NdAgIn3 [I4mm, No. 107]; PBEsol+U; electronic density of states near the Fermi level (within about 0.2 eV): 0.513 states/eV per atom; spin polarisation in the vicinity of the Fermi level: 49.35 %; maximum site-projected spin moment: 3.085 μB
TaCo4Al3 [I4/mmm]; r²SCAN+rVV10; electronic density of states near the Fermi level (within about 0.2 eV): 0.269 states/eV per atom; spin polarisation in the vicinity of the Fermi level: 47.38 %; maximum site-projected spin moment: 0.746 μB
MnNi2InN [P4/mmm, No. 123]; HSE; electronic density of states near the Fermi level (within about 0.2 eV): 0.213 states/eV per atom; spin polarisation in the vicinity of the Fermi level: -41.75 %; maximum site-projected spin moment: 3.621 μB
HgInAs [C2/m]; GGA-PBEsol; electronic density of states near the Fermi level (within about 0.2 eV): 0.362 states/eV per atom
Pd7Ag [Fm-3m]; LAK; electronic density of states near the Fermi level (within about 0.2 eV): 1.485 states/eV per atom
B1 YSb, keeping the USb lattice; LDA; electronic density of states near the Fermi level (within about 0.2 eV): 0.148 states/eV per atom
ZrCu3S4 [P-43m, No. 215]; r²SCAN; electronic density of states near the Fermi level (within about 0.2 eV): 1.032 states/eV per atom
Mg4GaSn5 [P4/mmm, No. 123], ε_[110] = +3%, uniaxial; r²SCAN+rVV10; electronic density of states near the Fermi level (within about 0.2 eV): 0.404 states/eV per atom; strain energy per atom: 0.908 meV/atom; uniaxial stress (tension positive): 0.459 GPa
Hf3AuN [Pm-3m, No. 221], +1% isotropic strain within the (110) plane; rVV10; electronic density of states near the Fermi level (within about 0.2 eV): 0.574 states/eV per atom; strain energy per atom: 2.986 meV/atom; average in-plane stress (tensile positive): 2.718 GPa
CaCu5-type YCo5, [11-20], [1-100] shear strain component = +0.75%; GGA-PBEsol; electronic density of states near the Fermi level (within about 0.2 eV): 1.574 states/eV per atom; spin polarisation in the vicinity of the Fermi level: -76.48 %; maximum site-projected spin moment: 1.462 μB; strain energy per atom: 0.108 meV/atom; shear component of the stress tensor: 0.390 GPa [experiment: unstrained YCo5 (P6/mmm): ordered moment = 1.72 μB (for Co, polarized neutron diffraction)]
Zr6RuSi2 [P-62m], on the lattice of Zr6RuGa2; GGA-PBEsol; electronic density of states near the Fermi level (within about 0.2 eV): 0.993 states/eV per atom; G_VRH: 57.00 GPa; modulus of elasticity (Hill average): 147.2 GPa; elastic modulus C11: 188.4 GPa; elastic modulus C12: 61.47 GPa; elastic modulus C13: 98.82 GPa
HfMoS3Te [P3m1, No. 156]; rev-vdW-DF2; electronic density of states near the Fermi level (within about 0.2 eV): 0.449 states/eV per atom
YNi4Cd [F-43m], -0.5% biaxial strain in the (001) plane; LDA; electronic density of states near the Fermi level (within about 0.2 eV): 0.775 states/eV per atom
CrB-type TaB, +1% isotropic strain within the (001) plane; SOGGA; electronic density of states near the Fermi level (within about 0.2 eV): 0.213 states/eV per atom; average Fermi velocity: 6.684 10⁵ m/s; strain energy per atom: 4.303 meV/atom; average in-plane stress (tensile positive): 6.215 GPa
Ba6MgHg [I4/mmm, No. 139]; vdW-DF-C09; electronic density of states near the Fermi level (within about 0.2 eV): 1.246 states/eV per atom; elastic modulus C11: 28.84 GPa; elastic modulus C12: 17.26 GPa; elastic modulus C13: 20.03 GPa; elastic modulus C33: 16.53 GPa; elastic modulus C44: 15.80 GPa
Ba2IrN6 [Fm-3m, No. 225]; GGA-PBEsol; electronic density of states near the Fermi level (within about 0.2 eV): 1.035 states/eV per atom